Calculated properties

DFT (PBEsol) gives tetragonal Nb5ZrCN5 (space group P4mm) a cell volume per atom of 11 Å³ per atom.

r2SCAN meta-GGA gives orthorhombic PtSi (-1.5% biaxial strain in the (010) plane) a cell volume per atom of 15 Å³ per atom. Measurements on unstrained PtSi (Pnma) find a volume of 14.79 Å³/atom (diffraction).

PET-MAD-S 1.6 (machine-learned potential) predicts that rhombohedral MgZnSe2 (magnesium zinc selenide) (space group R3m) (+1.5% biaxial strain in the (0001) plane) has a cell volume per atom of 25 Å³ per atom.

SevenNet-0 (machine-learned potential) predicts that hexagonal Mo3C2 (molybdenum carbide) (space group P63/mmc) (at 8 GPa) has a cell volume per atom of 12 Å³ per atom.

PET-OMAD-S (machine-learned potential) gives orthorhombic YSc2InN4 (yttrium scandium indium nitride) (space group Pmm2) a cell volume per atom of 12 Å³ per atom.

DFT (PBEsol) gives tetragonal Zn2Na2SiSe (space group P4mm) (-1.5% biaxial strain in the (001) plane) a cell volume per atom of 20 Å³ per atom.

EAM (force field) gives Fe14CoNi (space group Cmmm) a cell volume per atom of 12 Å³ per atom.

DFT (PBE) predicts that tetragonal Ba-Mg compound BaMg4 (space group I4/mmm) has a cell volume per atom of 33 Å³ per atom.

DFT-LDA gives MnMo (space group Pm-3m) a cell volume per atom of 13 Å³ per atom.

vdW-DF-C09 gives elpasolite YLiCs2Cl6 a cell volume per atom of 28 Å³ per atom. As measured, it has a volume of 28.82 Å³/atom (diffraction).

DFT (PBE) gives orthorhombic HfSi2O6 (space group C222) (at 3 GPa) a cell volume per atom of 17 Å³ per atom.

DFT (PBE) gives monoclinic Zn2InAl3O8 (zinc indium aluminum oxide) (space group Cm) (-1% uniaxial strain along [100]) a cell volume per atom of 11 Å³ per atom.

DFT-LDA predicts that trigonal WMo3N4 (tungsten molybdenum nitride) (space group P3m1) (+1.6% biaxial strain in the (0001) plane) has a cell volume per atom of 10 Å³ per atom.

PET-OMat-S (machine-learned potential) gives ZrVSiGe (space group Pmm2) a cell volume per atom of 17 Å³ per atom.

SevenNet-l3i5 (machine-learned potential) gives Be4ReGa (space group F-43m) (+3% uniaxial strain along [111]) a cell volume per atom of 10 Å³ per atom.

MACE-MPA-0 (machine-learned potential) gives zinc-blende AlAs (space group F-43m) (-3% biaxial strain in the (001) plane) a cell volume per atom of 23 Å³ per atom. Experimentally, unstrained AlAs (F-43m) has a volume of 22.67 Å³/atom (diffraction).

DFT (PBEsol) gives rock-salt RbH (space group Fm-3m) (+1.5% biaxial strain in the (001) plane) a cell volume per atom of 26 Å³ per atom. As measured, unstrained RbH (Fm-3m) has a volume of 27.50 Å³/atom (diffraction).

PBE+U predicts that hexagonal CuGaS2 (copper gallium sulfide) (space group P63/mmc) has a cell volume per atom of 20 Å³ per atom. In the lab, CuGaS2 (I-42d) shows a volume of 18.75 Å³/atom (diffraction).

DFT (PBEsol) gives tetragonal Fe-Sn compound FeSn2 (space group I4/mcm) (spins ferromagnetic) a cell volume per atom of 18 Å³ per atom. As measured, FeSn2 (I4/mcm) has a volume of 18.92 Å³/atom (295 K, diffraction).

MACE-MPA-0 (machine-learned potential) gives cubic In-Mo compound InMo (space group Pm-3m) a cell volume per atom of 19 Å³ per atom.

DFT-LDA gives TiMoSe2Te2 (space group Pm) a cell volume per atom of 23 Å³ per atom.

PET-OMAD-S (machine-learned potential) gives rhombohedral GaAlO3 (gallium aluminum oxide) (space group R-3c) (at 2.5 GPa) a cell volume per atom of 9 Å³ per atom.

r2SCAN meta-GGA predicts that orthorhombic TaNb4C5 (tantalum niobium carbide) (space group Amm2) has a cell volume per atom of 12 Å³ per atom.

DFT (PBEsol) predicts that TaAs (space group I41md) (+1.5% biaxial strain in the (110) plane) has a cell volume per atom of 17 Å³ per atom.